Calculated properties

compound; space group; system; functional; remark; result; measured
SnGeS₄; -; Al_Ge in a sheet, 25% Al; PBEsol; -; "vertical distance between the top and bottom atoms 2.964 Å; average nearest-neighbor distance at the 6-coordinate dopant site 2.447 Å; per-atom area change ΔA/A_0 -1.193 %"; -
ε-Cu₃Sn; Pmmn; -; r²SCAN; -; "lattice parameter along the a axis 4.287 Å; b-axis length 5.484 Å; c-axis lattice parameter 4.786 Å; ρ 9.129 g/cm^3; mean nearest-neighbour (NN) spacing 2.611 Å; minimum interatomic distance 2.580 Å"; a = 4.32, b = 5.49, c = 4.74 Å (diffraction, on the paper's own axes), density 8.9 g/cm³ (orthorhombic Cu3Ti type)
MoS₂; -; W_Mo in a sheet, 1 in 12; PBEsol; -; "computed maximum gap around the Fermi energy 1.790 eV; computed highest occupied to lowest unoccupied eigenvalue gap 1.790 eV"; -
Hf₂Ti₇; Amm2; -; PET-OMat-S (machine-learned potential); -; bulk modulus B 100 GPa; -
MnFe₂Ni₃; Pmmm; (110) surface plane, 6.1 Å film; PBEsol; -; surface formation energy 2.4 J/m2; -
SnPtS₄; C2/m; nanosheet, 2 layers; HSE06@PBE; -; computed energy gap 1.8 eV; -
Ga₃P₃H₂; R3m; -; LDA; -; volume 17 Å3/atom; -
Cd₄S₃Te; Pmm2; -; LDA; doubtful; directional harmonic mean hole mass ⟨1/m_h*⟩⁻¹ 0.152 m_0; -
InGa2Al3As5P; Cm; -; PBEsol; -; volume 23 Å3/atom; -
tetragonal BaTiO₃; -; -; WC; -; computed energy gap 1.8 eV; band gap 3.15 eV
HfSeTe; P3m1; sheet, 1 layer; LDA+SOC; -; electron work function 5.0 eV; -
CaBe₂As₂; P-3m1; (11-20) surface plane, 5.8 Å film; HSE06@PBE; -; electron affinity (EA) 3.1 eV; -